First-principles data

Task: estimate the r2SCAN meta-GGA result for LaTa$_{3}$O$_{9}$ (space group C2/m, #12) (remark: has imaginary modes).
Answer: most imaginary phonon frequency -86 cm-1, highest phonon frequency 993 cm-1 and highest longitudinal phonon frequency at gamma 992 cm-1

Q: What does r2SCAN meta-GGA give for Bi$_{10}$Mo$_{3}$O$_{24}$ (space group C2, #5)?
A: The largest Pockels coefficient is 1.99 pm/V, the largest n3r is 23.1 pm/V and the largest n3r over the permittivity along the field is 0.84 pm/V.

Q: What does r2SCAN meta-GGA give for ferroelectric lithium metatantalate (space group R3c, #161)?
A: The Frohlich coupling (hole) is 4.3 and the Frohlich coupling (electron) is 2.9.

Q: What does r²SCAN + spin-orbit coupling give for n-type carriers in CaRh$_{2}$Si$_{2}$ (space group I4/mmm, #139) (remark: The undoped crystal's own electrons and holes change the coefficient by 10 μV/K or more up to 10²¹ per cm³ at 300 K, up to 10²¹ at 600 K and up to 10²¹ at 900 K, and the second set's often at heavier doping and lower temperature too. Those values, of which some even have their sign reversed, hang on the overlap, and on giving electrons and holes the same relaxation time. HSE06 gives these bands no gap)?
A: The highest power factor over relaxation time (300 K) is 0.0066 ×10¹⁰ W/(m K² s) and the highest power factor over relaxation time (600 K) is 0.0029 ×10¹⁰ W/(m K² s).

Q: What does r²SCAN + spin-orbit coupling give for electrons in TiFeRhAl (space group F-43m) (remark: The undoped crystal's own electrons and holes change the coefficient by 10 μV/K or more up to 10¹⁸ per cm³ at 300 K, up to 10¹⁹ at 600 K and up to 10²⁰ at 900 K, and the second set's often at heavier doping and lower temperature too. Those values, of which some even have their sign reversed, hang on the gap, and on giving electrons and holes the same relaxation time. HSE06 gives these bands a gap of 1.28 eV)?
A: The Seebeck coefficient at 600 K (doping 1e+18 per cm³) is 42 μV/K, the Seebeck coefficient at 600 K (doping 1e+19 per cm³) is -206 μV/K, the Seebeck coefficient at 600 K (doping 1e+20 per cm³) is -353 μV/K and the Seebeck coefficient at 600 K (doping 1e+21 per cm³) is -169 μV/K.

Q: What does r²SCAN and r²SCAN+rVV10 give for AgGaGeSe$_{4}$ (space group I$\bar{4}$, #82)?
A: The highest polar longitudinal frequency is 292 cm-1.

Task: estimate the r2SCAN meta-GGA result for gallium orthotantalate (GaTaO$_{4}$) (space group Pna2$_{1}$, #33).
Answer: rms displacement along one axis at 298 K (Ga) 0.067 Å, rms displacement along one axis at 298 K (Ta) 0.058 Å and rms displacement along one axis at 298 K (O) 0.071 Å

Q: What does r2SCAN meta-GGA give for Ba$_{4}$Ir$_{2}$O$_{9}$ (space group P$\bar{3}$m1, #164) (temperature: 300 K)?
A: The frequency below which heat is carried (50%) is 47 cm-1 and the frequency below which heat is carried (90%) is 142 cm-1.

Task: estimate the r2SCAN meta-GGA result for zinc diphosphide (ZnP$_{2}$) (space group Pna2$_{1}$, #33).
Answer: electron Frohlich coupling 0.155, electron polaron binding 5.0 meV, electron polaron mass 0.51 m_e, hole Frohlich coupling 0.161, hole polaron binding 5.2 meV and hole polaron mass 0.51 m_e

Q: What does r²SCAN + spin-orbit coupling give for ZrNb$_{3}$O$_{6}$ (space group R$\bar{3}$, #148) (remark: The undoped crystal's own electrons and holes change the coefficient by 10 μV/K or more up to 10¹⁸ per cm³ at 900 K, and the second set's often at heavier doping and lower temperature too. Those values hang on the gap, and on giving electrons and holes the same relaxation time. r2SCAN usually makes a gap too narrow. HSE06 gives these bands a gap of 1.93 eV)?
A: The undoped Seebeck coefficient with scattering by density of states (600 K) is 745 μV/K and the undoped Seebeck coefficient with scattering by density of states (900 K) is 431 μV/K.

Task: estimate the r2SCAN meta-GGA result for lanthanum yttrium sulfide (LaYS$_{3}$) (space group P2$_{1}$/m, #11).
Answer: mean on site force constant (La) 116 N/m, mean on site force constant (Y) 132 N/m and mean on site force constant (S) 99 N/m

Task: estimate the r2SCAN meta-GGA result for CaAl2Si2 (space group P-3m1).
Answer: mean phonon frequency (Ca) 163 cm-1, mean phonon frequency (Al) 259 cm-1 and mean phonon frequency (Si) 279 cm-1

Task: estimate the HSE06 + spin-orbit coupling result for holes in Ba2Ta2O7 (space group Cmcm).
Answer: Seebeck coefficient at 900 K (doping 1e+18 per cm³) 821 μV/K, Seebeck coefficient at 900 K (doping 1e+19 per cm³) 623 μV/K, Seebeck coefficient at 900 K (doping 1e+20 per cm³) 425 μV/K and Seebeck coefficient at 900 K (doping 1e+21 per cm³) 233 μV/K

Q: What does r2SCAN meta-GGA give for monostrontium ruthenate (SrRuO$_{3}$) (space group Pnma, #62)?
A: The mean phonon frequency is 305 cm-1, the Debye temperature of the mean phonon frequency is 585 K, the widest phonon gap is 82 cm-1, the zero point energy is 56.7 meV/atom and the isochoric specific heat at 298 K is 0.430 J/(g K).
Experiment gives SrRuO3 (Pnma) a Debye temperature of 448 K (polycrystal, from elastic constants, speeds of sound).

Task: estimate the r²SCAN+rVV10 result for antifluorite dipotassium sulfide (temperature: 300 K).
Answer: frequency below which heat is carried (50%) 54 cm-1 and frequency below which heat is carried (90%) 124 cm-1

Task: estimate the r²SCAN + spin-orbit coupling result for n-type carriers in SrNi$_{2}$S$_{4}$ (space group P2$_{1}$/m, #11) (remark: The undoped crystal's own electrons and holes change the coefficient by 10 μV/K or more up to 10¹⁸ per cm³ at 600 K and up to 10¹⁹ at 900 K, and the second set's often at heavier doping and lower temperature too. Those values hang on the gap, and on giving electrons and holes the same relaxation time. r2SCAN usually makes a gap too narrow).
Answer: Seebeck coefficient at 900 K (doping 1e+18 per cm³) -359 μV/K, Seebeck coefficient at 900 K (doping 1e+19 per cm³) -374 μV/K, Seebeck coefficient at 900 K (doping 1e+20 per cm³) -249 μV/K and Seebeck coefficient at 900 K (doping 1e+21 per cm³) -84 μV/K